r2SCAN gives a La atom occupying a Ta lattice site (6-fold site) in Ta$_4$AlC$_3$ in P6$_3$/mmc (12.5% La) an electronic density of states near the Fermi level (within about 0.4 eV) of 0.259 states/eV per atom.

LDA gives the (110) facet of ScZrRuIn in P4mm (9.1 Å film) (remark: doubtful: it includes the strain energy of another functional's geometry) a surface energy per unit area of 1.7 J m⁻².

HSEsol predicts that LaGa3 in P63/mmc has an electronic density of states near the Fermi level (within about 0.4 eV) of 0.250 states/eV per atom.

HISS gives the (11$\bar{2}$0) facet of Sc$_2$ZrO in P6$_3$/mmc (4.7 Å film) a workfunction of 3.2 eV.

r2SCAN predicts that a neutral H interstitial in LiBaInCl6 in P312 (27-atom cell) has a net spin magnetic moment per cell of 1 μ_B and a largest on-site spin moment of 0.349 μ_B.

PBEsol predicts that GdCo$_9$Si$_2$ in I4$_1$/amd has an electronic density of states near the Fermi level (within about 0.4 eV) of 1.238 states/eV per atom, a spin polarization near E$_F$ of -37.67 % and a largest on-site spin moment of 6.849 μ_B.

LDA gives a thin (110)-oriented layer of MnNi$_2$Al$_3$ (about 8 Å thick, with In for the outermost Al) an electronic density of states near the Fermi level (within about 0.2 eV) of 0.555 states/eV per atom, a spin polarization near E$_F$ of -6.09 % and a largest on-site spin moment of 2.521 μ_B.

GAM predicts that WIr in P4/mmm has a cell volume per atom of 15 Å^3/atom. In experiments on WIr (Pmma), the volume is 14.78 Å³/atom (diffraction).

r2SCAN gives the (11$\bar{2}$0) facet of RbCdIrCl$_6$ in P312 (9.8 Å film) a calculated minimum direct band gap of 1.279 eV.

r2SCAN gives Na$_2$HgF$_4$ in C2/m an E$_f$ of -2.4 eV atom⁻¹.

PET-OMat-S (machine-learned potential) predicts that the (100) facet of ordered RbCl$_{0.8}$I$_{0.2}$ in C2/m (13.6 Å film) has a surface energy per unit area of 0.2 J m⁻².

PET-OMAD-S (machine-learned potential) gives HfV$_5$ in P2/m a cell volume per atom of 14 Å^3/atom.

PBEsol predicts that a (110) film of ZrTiO4 (about 7 Å thick ({100} on the underlying tetragonal axes), with S for the outermost O) has an electron affinity of 5.8 eV.

r2SCAN gives the (100) surface of BaSr8Ca4 in I4/m (14.8 Å film) an electronic density of states near the Fermi level (within about 0.2 eV) of 1.320 states/eV per atom.

SevenNet-l3i5 (machine-learned potential) gives the (11$\bar{2}$0) facet of Hf$_4$C$_2$AsTe in P$\bar{6}$m2 (8.6 Å film) a surface energy per unit area of 1.4 J m⁻².

r2SCAN predicts that TaV4Ga3 in Immm has an electronic density of states near the Fermi level (within about 0.2 eV) of 0.593 states/eV per atom.